Calculated properties

crystal	space group	system	expt.	method	remark	result
Ti3S5Se	#146	-	-	BEEF-vdW	-	electronic density of states near the Fermi level (within about 0.2 eV) 0.136 states/eV per atom
NiAg5	#65	(001)-plane biaxial strain: -0.75%	-	LDA (VWN)	-	electronic density of states near the Fermi level (within about 0.2 eV) 0.398 states/eV per atom
ScCu4Cd	F-43m	-	-	r2SCAN+SOC	-	electronic density of states near the Fermi level (within about 0.2 eV) 0.468 states/eV per atom
MgAu2ZnSn	P3m1	on the lattice of MgAu2ZnAl	-	optB88-vdW	-	electronic density of states near the Fermi level (within about 0.2 eV) 0.180 states/eV per atom
Ti4TaMo3Al2	#99	-	-	HISS	-	electronic density of states near the Fermi level (within about 0.2 eV) 0.522 states/eV per atom
TaPdTe3S	P3m1	-	-	LDA	-	electronic density of states near the Fermi level (within about 0.2 eV) 0.631 states/eV per atom
CeFeGe3	#107	uniaxially strained by -1% along [001]	-	EV93	doubtful: the average over energy may be far from the value at the Fermi level itself, and can even change the other way	electronic density of states near the Fermi level (within about 0.2 eV) 1.042 states/eV per atom
Sc2S	P4/nmm	+0.75% biaxial strain in the (100) plane	-	optB88-vdW	-	electronic density of states near the Fermi level (within about 0.2 eV) 0.817 states/eV per atom
RuSn2	#140	(110) biaxial strain, ε_∥ = +2%, ε_⊥ = 0	-	HSE06	-	electronic density of states near the Fermi level (within about 0.2 eV) 0.480 states/eV per atom; E(ε) − E(0) 14.93 meV/atom; mean in-plane stress σ_∥ (positive = tensile) 5.870 GPa
SnSi3	#187	lattice fixed to that of GeSi3	-	HSE06	-	electronic density of states near the Fermi level (within about 0.2 eV) 0.093 states/eV per atom
SnP	#160	-	-	r2SCAN	-	electronic density of states near the Fermi level (within about 0.2 eV) 0.038 states/eV per atom
NbNi2Mg	#123	-	-	SCAN	-	electronic density of states near the Fermi level (within about 0.2 eV) 0.575 states/eV per atom; average band velocity magnitude at E_F 3.889 10⁵ m/s
SrMg2PtIn	#107	-	-	WC	-	electronic density of states near the Fermi level (within about 0.2 eV) 0.536 states/eV per atom
Hf2CSn	#166	-	-	optB86b-vdW	-	electronic density of states near the Fermi level (within about 0.2 eV) 0.475 states/eV per atom; average band velocity magnitude at E_F 5.353 10⁵ m/s
Ti4BN3	Pm-3m	on the lattice of Zr4BN3	-	HSE06	-	electronic density of states near the Fermi level (within about 0.2 eV) 0.380 states/eV per atom
Y3Zn2Si	#123	lattice fixed to that of Y3Zn2Ga	-	r2SCAN	-	electronic density of states near the Fermi level (within about 0.2 eV) 0.545 states/eV per atom
NbNi2Cu	#139	-	-	PBEsol	-	electronic density of states near the Fermi level (within about 0.2 eV) 0.867 states/eV per atom; average band velocity magnitude at E_F 1.940 10⁵ m/s; Voigt–Reuss–Hill shear modulus 70.94 GPa; modulus of elasticity (Hill average) 191.8 GPa; elastic stiffness constant C11 265.8 GPa; elastic stiffness constant C12 192.3 GPa
Ru3LiSi2	#123	lattice fixed to that of Ru3ZnSi2	-	PBEsol	-	electronic density of states near the Fermi level (within about 0.2 eV) 0.722 states/eV per atom; free-carrier plasma energy averaged over all directions 6.445 eV; in-plane Drude plasma frequency 7.389 eV; bare c-axis plasma frequency ω_p,c 3.924 eV; ⟨ρλ⟩ (orientational average) 7.339 10⁻¹⁶ Ω m²; resistivity–mean free path product in the basal plane 5.824 10⁻¹⁶ Ω m²
TaIr	#123	uniaxially strained by +1% along [100]	-	PBEsol	-	electronic density of states near the Fermi level (within about 0.2 eV) 0.727 states/eV per atom; average band velocity magnitude at E_F 6.409 10⁵ m/s; E(ε) − E(0) 1.830 meV/atom; σ (uniaxial, tension positive) 3.655 GPa
Au3AgZn4	#166	+3.38% shear deformation between [0001] and [11-20]	-	HSE06	-	electronic density of states near the Fermi level (within about 0.2 eV) 0.216 states/eV per atom; E(ε) − E(0) 1.489 meV/atom; τ_shear 0.895 GPa
CaAg2As2	#139	-	-	WC	-	electronic density of states near the Fermi level (within about 0.2 eV) 0.368 states/eV per atom
ThCr2Si2-type LaCo2P2	#139	under 2 GPa pressure	LaCo2P2 (tetragonal, I4/mmm) at ambient pressure: ordered moment = 0.4 μB (for Co)	LDA	-	electronic density of states near the Fermi level (within about 0.2 eV) 0.821 states/eV per atom; electron spin polarization in an energy window around E_F 17.08 %; maximum atom-resolved spin moment 0.412 μB
FeB-type TiSi	-	(001) biaxial strain, ε_∥ = +1%, ε_⊥ = 0	-	PBEsol	-	electronic density of states near the Fermi level (within about 0.2 eV) 0.302 states/eV per atom; E(ε) − E(0) 3.316 meV/atom; mean in-plane stress σ_∥ (positive = tensile) 3.594 GPa
BaPt2B2C	#139	-	-	MS-PBEl	-	electronic density of states near the Fermi level (within about 0.2 eV) 0.147 states/eV per atom